{"compound": "Pd", "space_group": "Fm-3m", "system": "neutral Pd vacancy, 27-atom cell, from the pure elements", "method": "PET-OMAD-S (machine-learned potential)", "defect formation energy [eV]": 1.5, "measured": "Pd (Fm-3m): vacancy formation energy = 1.85 eV (by positron annihilation)"}
{"compound": "BaHg₂Si₂Se₇", "space_group": "Pc", "system": "neutral Se antisite on the Si site (site 2 of 2), 24-atom supercell, referenced to the pure elements", "method": "DFT (PBEsol)", "defect formation energy [eV]": 2.0}
{"compound": "titanium tantalum carbide (TiTaC)", "system": "(11-20)-oriented slab, t ≈ 9 Å, outermost Ta atoms replaced with Nb", "method": "DFT (PBEsol)", "work function [eV]": 3.3}
{"compound": "magnesium tin oxide (MgSn₅O₆)", "space_group": "Pm", "system": "nanosheet, 1L", "method": "revTPSS", "remark": "doubtful", "ionization energy [eV]": 5.1}
{"compound": "In₃Ga₂P₃As₂", "space_group": "Imm2", "method": "DFT (r2SCAN)", "mean electron mass [m_e]": 0.08}
{"compound": "fluorite-type Al₂Cu", "space_group": "Fm-3m", "system": "Au dopant on a Cu site, 1/8 substitution", "method": "DFT-LDA", "density of states within about 0.4 eV of the Fermi level [states/eV per atom]": 0.280}
{"compound": "wulfenite (lead molybdate)", "space_group": "I4₁/a", "method": "DFT (r2SCAN)", "calculated band gap [eV]": 3.0}
{"compound": "SnSiO₄", "space_group": "P2₁", "system": "neutral vacant Si site, 24-atom supercell", "method": "DFT (PBE)", "net spin moment of the cell [μB]": 4, "largest spin moment on one atom [μB]": 0.855}
{"compound": "K5SrCaP3", "space_group": "I-4m2", "method": "DFT (PBEsol)", "energy of formation [eV/atom]": -0.6}
{"compound": "In2Al2N3As", "space_group": "Pm", "system": "Te substituting for As, 1 in 4", "method": "DFT (PBEsol)", "lattice constant a [Å]": 5.667, "lattice constant b [Å]": 3.543, "lattice constant c [Å]": 6.257, "mean distance from the doped site to its 4 nearest neighbours [Å]": 2.636, "change in volume per atom [%]": 2.322}
{"compound": "Mg₈Si₃Ge", "space_group": "Pm-3m", "method": "WC", "shear modulus (Hill average) [GPa]": 48.02, "Young's modulus (Hill average) [GPa]": 113.1, "highest zone-centre vibration of the computed cell [cm⁻¹]": 349.2, "energy of mixing from Mg2Ge and Mg2Si in the Fm-3m structure [meV/atom]": 0.056, "Poisson's ratio (Hill average)": 0.178, "longitudinal speed of sound in a polycrystal [km/s]": 7.360}
{"compound": "rock-salt NbC", "space_group": "Fm-3m", "system": "(001) surface, 6.7 Å film", "method": "DFT (PBEsol)", "work function [eV]": 3.6, "measured": "NbC (Fm-3m): work function = 4.02 eV (298 K)"}
{"compound": "Li-Hg compound LiHg₃", "space_group": "P6₃/mmc", "system": "(0001) surface plane, thickness t = 4.7 Å", "method": "DFT-LDA", "density of states within about 0.2 eV of the Fermi level [states/eV per atom]": 0.416}
{"compound": "oP10-chromium tetraboride", "method": "DFT-LDA", "density of states within about 0.4 eV of the Fermi level [states/eV per atom]": 0.124}
{"compound": "Au-Cu compound AuCu₃", "system": "(111)-oriented slab, around 11 Å in thickness", "method": "PBE+D3", "work function [eV]": 5.0}
{"compound": "BiSbS₃", "space_group": "Pnma", "system": "nanosheet, 1L", "method": "PBE+D3(BJ)", "energy of formation [eV/atom]": -0.3}
{"compound": "NaBaInGa₂P₄", "space_group": "P-42m", "method": "PET-MAD-S 1.6 (machine-learned potential)", "volume [Å³/atom]": 27}
{"compound": "(11-20)-oriented PbSnSeTe surface", "space_group": "R3m", "system": "thickness t = 8.7 Å", "method": "HSEsol", "ionization energy [eV]": 4.9}
{"compound": "zinc cadmium telluride (ZnCd₃Te₄)", "space_group": "P-43m", "method": "DFT (PBEsol)", "energy of mixing from ZnTe and CdTe in the F-43m structure [meV/atom]": 6.781}
{"compound": "Bi₂Te₂S", "space_group": "R-3m", "system": "nanosheet, 3-layer-thick film", "method": "DFT-LDA", "hole mass (harmonic mean over directions) [m_e]": 0.186}
{"compound": "Sn₃SiS₈", "space_group": "C2", "method": "DFT (PBE)", "energy of mixing from SnS2 and SiS2 in the I-42d structure [meV/atom]": -5.841}
{"compound": "TiIrSi2", "space_group": "Pmn21", "system": "(100) surface, 3.9 Å film", "method": "DFT (PBE)", "surface energy [J/m2]": 1.5}
{"compound": "lead bromide", "space_group": "Cmce", "system": "nanosheet, 3-layer-thick film", "method": "rev-vdW-DF2", "electron affinity [eV]": 4.5}
{"compound": "copper cobalt sulfide", "space_group": "I4₁/amd", "method": "DFT (PBE)", "density of states within about 0.4 eV of the Fermi level [states/eV per atom]": 0.487}
{"compound": "(0001)-oriented beta-silicon nitride surface", "system": "thickness t = 7.3 Å", "method": "DFT (PBE)", "electron affinity [eV]": 3.9, "measured": "Si3N4 (amorphous): electron affinity = 2.1 eV"}
{"compound": "zirconium tetrachloride", "space_group": "P2/c", "method": "DFT-LDA", "calculated band gap [eV]": 3.5}
{"compound": "TaNBr", "space_group": "P3m1", "method": "DFT (PBE)", "calculated band gap [eV]": 0.0}
{"compound": "In2SnSiO7", "space_group": "Cm", "method": "DFT-LDA", "mean electron mass [m_e]": 0.28}
{"compound": "platinum", "space_group": "Fm-3m", "method": "DFT (PBE)", "lattice constant a [Å]": 3.968, "measured": "a = 3.924 Å (291 K, X-ray diffraction)"}
{"compound": "rock-salt PbTe", "space_group": "Fm-3m", "system": "neutral Li interstitial, 32-atom cell, Te-rich", "method": "DFT (PBEsol)", "remark": "doubtful", "defect formation energy [eV]": -0.6}
{"compound": "AlGa5As6", "space_group": "Cm", "system": "neutral Al-on-As antisite (site 2 of 4), 36-atom cell", "method": "DFT (PBE)", "remark": "doubtful", "net spin moment of the cell [μB]": 0.216, "largest spin moment on one atom [μB]": 0.017}
{"compound": "SiGeO₄", "space_group": "P2₁", "method": "DFT (r2SCAN)", "energy of formation [eV/atom]": -2.4}